First-principles data

Formula  Symmetry  Functional  Volume per atom [Å3/atom]  measured
Li3AlGeO5  Pna21  r2SCAN meta-GGA  10.3  -
Zr2Co2Cu  No. 71  r2SCAN meta-GGA  15.4  -
YbCuBi  No. 186  r2SCAN meta-GGA  23.1  -
La2Pd2Zn  No. 127  r2SCAN meta-GGA  23.7  -
C14H19N3O3  No. 4  r²SCAN+rVV10  9.0  -
InF2  No. 12  r2SCAN meta-GGA  14.8  -
Cs2Li4BiAs  No. 25  r²SCAN+rVV10  29.6  -
Sn2AsP  R-3m  r2SCAN meta-GGA  22.6  -
BiAsO4 (bismuth arsenate)  No. 141  r2SCAN meta-GGA  14.2  BiAsO4 (P21/c): volume 13.35 Å³/atom (diffraction)
LuTa7O19  No. 188  r2SCAN meta-GGA  12.3  -
YPd4CuGa2  No. 166  r2SCAN meta-GGA  16.2  -
Li5TcO6  C2/m  r2SCAN meta-GGA  8.4  -